Simulation summary

Formula & Symmetry & System & lab value & Method & Remark & Result \\
\hline
TiMo & Cmmm & at a pressure of 4 GPa & - & revTPSS & - & D(E_F) 1.151 states/eV per atom; ⟨v_F⟩ 4.523 10⁵ m/s \\
MgCdGa4O8 & F-43m & - & - & PBE & - & Poisson's ratio ν_H in the Hill approximation 0.326; aggregate compressional wave velocity V_P 6.525 km/s; transverse sound velocity v_t of the polycrystalline aggregate 3.315 km/s; Debye temperature from elastic wave velocities 491.1 K \\
Rb2CuCl4 & Cmce & +1% biaxial strain in the (001) plane & - & PBEsol & - & largest Rb–ligand distance in the first coordination shell 3.537 Å; relative change in the (001) interplanar spacing -0.625 % \\
PtRh2Ni3Al6 & Pmm2 & under biaxial strain of +4.5% in the (100) plane & - & r²SCAN & - & calculated energy band gap 0.00 eV \\
Cd2SeTe & P3m1 & - & - & LDA & - & mean atomic volume 30.5 A^3/atom \\
W6Ag & Fmmm & - & - & GFN1-xTB (tight binding) & - & mean atomic volume 17.4 A^3/atom \\
Cd3HgS4 & Cmmm & - & - & r²SCAN & - & calculated smallest direct gap 0.528 eV \\
L12 yttrium trialuminide & Pm-3m & - & - & PBEsol & - & N(E) within ~0.2 eV of E_F 0.308 states/eV per atom; ⟨v_F⟩ 7.879 10⁵ m/s; Hill shear modulus 65.45 GPa; modulus of elasticity (Hill average) 154.8 GPa; elastic modulus C11 164.7 GPa; elastic modulus C12 39.46 GPa \\
2H-niobium diselenide & - & under biaxial strain of +0.5% in the (0001) plane & unstrained NbSe2 (2H, P63/mmc): band gap 0 eV (a metal, no gap) & optB88-vdW & - & calculated energy band gap 0.00 eV \\
LaLuTa2O8 & C2 & - & - & MACE-MPA-0+D3(BJ) (machine-learned potential) & - & mean atomic volume 12.7 A^3/atom \\
Janus SnSSe & - & at a pressure of 3 GPa & - & PBE+D3(BJ) & without LO-TO splitting & maximum zone-center phonon frequency (no LO-TO splitting) 312 1/cm \\
Th2AlAu3 & P-6m2 & - & - & r²SCAN & - & calculated energy band gap 0.00 eV \\
InYAl2N4 & P-42m & - & - & PBE & - & elastic modulus C13 121.4 GPa; elastic modulus C33 209.5 GPa; elastic modulus C44 65.54 GPa; Poisson's ratio ν_H in the Hill approximation 0.328; aggregate compressional wave velocity V_P 6.812 km/s; transverse sound velocity v_t of the polycrystalline aggregate 3.444 km/s \\
BSc2N3 & P3m1 & - & - & PBEsol & - & mean atomic volume 11.5 A^3/atom \\
AlVO4 & I-4m2 & -0.5% biaxial strain in the (100) plane & - & PW91 & doubtful & electron effective mass 0.42 m₀ \\
ScBi2FeO6 & R3 & [0001] axis strained uniaxially by -0.75% & - & HSEsol & not the ground state & calculated energy band gap 3.44 eV \\
hexagonal close-packed magnesium & - & under biaxial strain of +1% in the (0001) plane & unstrained Mg (P63/mmc): band gap 0 eV (a metal, no gap) & PW91 & - & calculated energy band gap 0.00 eV \\
BaMgSe2 & R-3m & at a pressure of 6 GPa & - & revPBE & - & calculated smallest direct gap 2.317 eV \\
LiIn2Ge2 & I41/amd & - & - & rSCAN & doubtful: it includes the strain energy of another functional's geometry & ΔH_f 0.08 eV atom⁻¹ \\
Sr3ReH7 & P63/mmc & [0001] axis strained uniaxially by -3% & - & HSE06@PBE & - & calculated energy band gap 1.84 eV \\
HfZr4CN4 & Imm2 & - & - & LDA & - & N(E) within ~0.2 eV of E_F 0.311 states/eV per atom \\
CaMn2PAs & I4mm & - & - & MACE-MPA-0 (machine-learned potential) & doubtful: it relaxed to a cell whose proportions differ from the given one's by over 8% & min. optical phonon freq. at Γ (imag. as negative) 143.2 1/cm \\
HfTaTiSi6 & P2 & - & - & PW91 & doubtful: it includes the strain energy of another functional's geometry & ΔH_f -0.48 eV atom⁻¹ \\
Ba2RuTaO6 & P4/mmm & - & - & HSE03 & - & maximum atom-resolved spin moment 0.821 μ_B \\